First-principles data

Calculations on ErInSnCl6 (No. 149) with hybrid DFT (HSE06) (remark: 4f levels left out) yield a calculated band gap of 4.0 eV.

Calculations on ZrIr2Si2 (No. 139) with DFT (r2SCAN) yield a mean Bader effective charge QB of Zr of 1.76 e, a mean Bader effective charge QB of Ir of -1.69 e and a mean Bader effective charge QB of Si of 0.81 e.

With DFT (r2SCAN), we obtain for Sr2Ag6ZnIn (No. 12) a mean Bader effective charge QB of Sr of 1.44 e, a mean Bader effective charge QB of Ag of -0.48 e, a mean Bader effective charge QB of Zn of 0.06 e and a mean Bader effective charge QB of In of -0.08 e.

Calculations on SmRhZn (No. 62) with DFT (r2SCAN) yield a Re(ε) at 633 nm of 0.84 and an imaginary part of the relative permittivity at 633 nm of 23.

With r²SCAN+U, we obtain for WO2F (Pc) a bulk modulus B of 73 GPa.

Calculations on Ba4Pd4In (No. 86) with DFT (r2SCAN) yield a calculated band gap of 0.0 eV.

With DFT (r2SCAN), we obtain for AgRuTeO6 (No. 163) a bulk modulus B of 85 GPa.

Calculations on HfZrPd2 (No. 123) with DFT (r2SCAN) yield a Zr quadrupolar coupling constant CQ (absolute value) of 0.643 MHz, a maximum zirconium nuclear quadrupole resonance (NQR) frequency of 0.193 MHz, an EFG Vzz (Pd) of 0.65 ×10²¹ V/m², an EFG asymmetry parameter η at the Pd site of 0.57, a Pd quadrupolar coupling constant CQ (absolute value) of 10.3 MHz and a maximum palladium nuclear quadrupole resonance (NQR) frequency of 2.93 MHz.

Calculations on Sr2CaAl2Sb4 (C2/m) with r²SCAN+rVV10 yield a volume of 30 A^3/atom.

Calculations on sillenite Bi12TiO20 with DFT (r2SCAN) yield an Eg (r2SCAN, no SOC) of 2.86 eV. Measurements on it find a band gap of 3.1 eV (optical absorption edge).

Calculations on Y3Cu4Al7 (No. 12) with DFT (r2SCAN) yield a mean Bader basin volume V_Bader of Y of 15.7 Å^3, a mean Bader basin volume V_Bader of Cu of 20.6 Å^3 and a mean Bader basin volume V_Bader of Al of 16.6 Å^3.

With DFT (r2SCAN), we obtain for CrNi9Cu2 (No. 123) an unscreened plasma frequency of 3.45 eV, an RMS Fermi velocity of 2.66 ×10⁵ m/s, a bulk resistivity × electron mean free path of 12.3 ×10⁻¹⁶ Ω m², a lowest free-carrier plasma energy of 3.15 eV, a largest principal value of ωp of 3.60 eV and a resistivity–mean free path product along the best axis of 11.3 ×10⁻¹⁶ Ω m².